Calculated properties

Within WC, NiFe₂ (#164) is found to have a density of states within about 0.2 eV of the Fermi level of 1.028 states/eV per atom, a mean Fermi velocity of 2.860 10⁵ m/s, a spin polarisation near the Fermi level of -58.85 % and a largest spin moment on one atom of 2.565 μB.
GeTi₃O₈ (#47) (constrained to the HfTi₃O₈ lattice) was studied in PBEsol, where its mean electron effective mass equals 0.48 electron masses.
In the lab, FeO (Fm-3m) shows an ordered moment of 4.03 μB (for Fe, for the composition Fe₀.₉₉O, at 8 K, by neutron diffraction, on a powder). FeO (Fm-3m) (+1.12% shear strain between [110] and [001]) was studied in PBE, where its density of states within about 0.2 eV of the Fermi level equals 0.661 states/eV per atom, its mean Fermi velocity equals 3.091 10⁵ m/s, its spin polarisation near the Fermi level equals -99.52 %, its largest spin moment on one atom equals 3.462 μB, its energy relative to the unstrained cell equals 0.132 meV/atom and its shear stress equals 0.357 GPa.
Within PBE+SOC, ordered Rb₀.₅K₀.₅H (#123) is found to have a volume of 25.7 Å³ per atom.
MoH (#131) (constrained to the TiH lattice) was studied in PBEsol, where its density of states within about 0.2 eV of the Fermi level equals 0.671 states/eV per atom and its mean Fermi velocity equals 4.293 10⁵ m/s.
Ga₂NP (#187) was studied in PBE+D3(BJ) (remark: doubtful), where its density of states within about 0.2 eV of the Fermi level equals 0.058 states/eV per atom.
Pt₂SnS₆ (#162) ((0001) in-plane biaxial strain of -1%) was studied in HSE06@PBE, where its calculated smallest direct gap equals 1.761 eV.
Cd5Zn3Te8 (Cm) was studied in PET-MAD-S 1.6 (machine-learned potential), where its volume equals 32.5 Å³ per atom.